Calculated properties

- lutetium gallium aluminum oxide Lu₂GaAlO₆ [Cm]: GGA-PBEsol volume 11.9 Å³ per atom
- V₄AlC₃ MAX phase [P6₃/mmc]: GGA-PBEsol volume 10.2 Å³ per atom
- NiAs-type MoN [P6₃/mmc]: LAK volume 10.3 Å³ per atom [observed: MoN (P63mc): volume 10.01 Å³/atom (diffraction)]
- yttrium gallium sulfide YGaS₃ [R3c], at 0.5 GPa: GGA-PBEsol volume 23.7 Å³ per atom
- WMoS₂Se₂ [Pm], -1% biaxial strain in the (001) plane: PBE+D3(BJ) volume 18.3 Å³ per atom
- La₃Ti₂N₃O₄ [I-4m2], at 12 GPa: PET-OMat-S (machine-learned potential) volume 12.7 Å³ per atom
- Ge₃Si₅ [Cm], +3% uniaxial strain along [100]: LDA volume 21.0 Å³ per atom
- TeCrO6 [Amm2]: rev-vdW-DF2 volume 13.4 Å³ per atom
- Nb2SSe3 [P3m1]: PBE+D3(BJ) volume 20.6 Å³ per atom
- Ga5As4Sb [Imm2], +1% biaxial strain in the (010) plane: GGA-PBEsol volume 24.1 Å³ per atom
- CuPt-ordered GaAlAs₂, -1% biaxial strain in the (0001) plane: PET-MAD-S 1.6 (machine-learned potential) volume 22.5 Å³ per atom
- In3P2N [Cmc21]: GGA-PBEsol volume 21.5 Å³ per atom
- epsilon-Bi₂O₃, -0.5% biaxial strain in the (100) plane: CHGNet 0.3.0 (machine-learned potential) (remark: doubtful: it relaxed to a cell whose proportions differ from the given one's by over 8%) volume 17.2 Å³ per atom [observed: unstrained Bi2O3 (Pccn): volume 17.62 Å³/atom (293 K, diffraction)]
- zirconium molybdenum silicide ZrMoSi [P-62m], at 3 GPa: GGA-PBEsol volume 16.2 Å³ per atom
- 1T-NbSe2 [P-3m1]: PBE+D2 volume 21.9 Å³ per atom [observed: NbSe2 (P-6m2): volume 22.24 Å³/atom (diffraction)]
- CsAgO [I4/mmm], +2% biaxial strain in the (001) plane: PET-MAD-S 1.6 (machine-learned potential) volume 27.9 Å³ per atom [observed: unstrained CsAgO (I4/mmm): volume 26.96 Å³/atom (diffraction)]
- PbHfCO [P3m1], at 1.5 GPa: rev-vdW-DF2 volume 18.3 Å³ per atom
- NaMgBi [P4/nmm]: PET-OMAD-S (machine-learned potential) volume 28.6 Å³ per atom
- magnesium gadolinium germanide MgGd₂Ge₂ [P4/mbm], -0.5% biaxial strain in the (100) plane: GGA-PBEsol volume 22.1 Å³ per atom [observed: unstrained MgGd2Ge2 (P4/mbm): volume 22.77 Å³/atom (diffraction)]
- Si7C [P-43m], -1.6% biaxial strain in the (111) plane: GFN1-xTB (tight binding) volume 18.5 Å³ per atom
- potassium niobium hydride KNbH₃ [Pm-3m], -1% biaxial strain in the (111) plane: GGA-PBE volume 12.5 Å³ per atom
- barium hafnium zirconium selenide Ba₂HfZrSe₆ [P-3m1]: PET-MAD-S 1.6 (machine-learned potential) volume 28.7 Å³ per atom
- HfC [P63mc]: GGA-PBEsol volume 14.2 Å³ per atom
- Pb2TiHfO6 [I4mm]: MACE-MPA-0 (machine-learned potential) volume 13.8 Å³ per atom
- Li2AgP [P63/mmc], at 3 GPa: r²SCAN volume 14.7 Å³ per atom
- barium hafnium oxide Ba₄HfO₆ [R-3c], -0.5% biaxial strain in the (0001) plane: PET-OMat-S+D3(BJ) (machine-learned potential) volume 18.3 Å³ per atom
- Hf₄Ta₃ intermetallic [Imm2], at 3 GPa: LDA volume 18.8 Å³ per atom
- fluorite-type SiO2 [Fm-3m]: rVV10 volume 8.1 Å³ per atom [observed: SiO2 (P3221): volume 12.56 Å³/atom (diffraction)]
- In8Te2Se3S3 [Cm]: PET-OMat-S+D3(BJ) (machine-learned potential) volume 29.8 Å³ per atom
- strontium gallium selenide SrGa₂Se₄ [Cccm]: MACE-MPA-0 (machine-learned potential) volume 27.9 Å³ per atom
- SnSi₃Ge₄ [Pmm2]: GGA-PBE volume 23.8 Å³ per atom
- YGa2 [P6/mmm]: GGA-PBE volume 21.2 Å³ per atom [observed: volume 21.05 Å³/atom (diffraction)]